First-principles data

KGaH4 in F-43m; r2SCAN; volume 16.2 Å3/atom; vs experimental value: KGaH4 (Pnma): volume 15.26 Å³/atom (diffraction)